Calculated properties

compound  space group  theory  E_f [eV per atom]  experiment
Pb21BiV6O28(PO4)7  R3  r²SCAN+rVV10  -2.0  -
ZnAl2SiN4  Pmc21  r2SCAN  -1.3  -
trigonal Al2TeO6  #162  HSE06  -2.1  -
Ba40MoGeBi14O16  I4/mmm  r²SCAN+rVV10  -1.8  -
tetragonal BaLaPd4Ge2Si2  #123  r2SCAN  -0.8  -
TaS2  P63mc  r²SCAN+rVV10  -1.2  TaS2 (P63/mmc): formation enthalpy = -354 kJ/mol (powder, Kubaschewski's thermochemical tables)
triclinic NaBiSiO5  #2  r2SCAN  -1.9  -
CuBe4AlO6  P63/mmc  r²SCAN+U  -2.8  -